DFT results

Crystal; Space group; Case; Theory; Remark; Calculated VBM–CBM gap [eV]; lab value
VMgF5; C2/c, no. 15; -; HSE06; -; 3.48; -
MgZn2O3; P3m1; -; evGW0@PBEsol; -; 3.25; MgZn2O3 (alloy, P63mc): band gap = 3.99 eV (film, optical transmission)
Co3Pt4Cu5; P3m1; on the lattice of Co3Ag4Cu5; HSE12s; doubtful: the cell isn't fully relaxed; 0.00; -
AlCoFe; P63/mmc, no. 194; -; PBEsol+DMFT; -; 0.00; -
C6H7NO3; P21/m; at 1.5 GPa; HSE06+D3(BJ); -; 4.10; -
Zr2LaGe; Cmcm, no. 63; -; HSE06; -; 0.00; -
SrCuAs; I41md; -; HSE06; doubtful; 0.65; -
Al2B3N3As2; R3m, no. 160; fixed Al2B3N3P2 cell; LDA; -; 0.00; -
GeF4; C2/c; -; GW (G₀W₀@r2SCAN); -; 10.72; -
Cu3CoSc4; P4/mmm, no. 123; -; PBEsol; -; 0.00; -
Ti2VSSe5; P3m1; -; HSE06+D3(BJ); -; 0.00; -
CuAgGeS3; Cm; -2.25% biaxial strain in the (001) plane; HSE06; -; 0.79; -
ZrCaLi2As4; P4mm, no. 99; -; r2SCAN; -; 0.00; -
C14H4S12; P-1; -1% biaxial strain in the (001) plane; HSE06+D3(BJ); -; 2.00; -
TiAlLaO5; C2/c, no. 15; +3% (001) biaxial strain; HSE06; -; 5.10; -
Sn4Co2Pd; C2/m, no. 12; +0.8% (100) biaxial strain; HISS; -; 0.00; -
Sn3CuAg8; P3m1, no. 156; under 0.5 GPa pressure; HSE06+D3(BJ); -; 0.00; -
alpha-tetrathiafulvalene (C6H4S4); P21/c, no. 14; +1% (001) biaxial strain; LDA; -; 1.27; -
Al3As2Sb; P31m, no. 157; -; HSE06; -; 1.55; -
ZnMg3Cu4Au; Fmm2, no. 42; -; HISS; -; 0.00; -
ordered BeSiP1.5As0.5; C2, no. 5; -; HSE06; -; 1.67; -
TiSc2N3; P-3m1, no. 164; -; HSE06; -; 0.00; -
trirutile Ta2ZnO6; -; under biaxial strain of +1.5% in the (100) plane, other dimensions fixed; WC; -; 2.74; unstrained Ta2ZnO6 (Pbcn): band gap = 4.36 eV
L12 GaFe3; -; uniaxial strain ε = +0.75% along [111]; HSE06; -; 0.00; -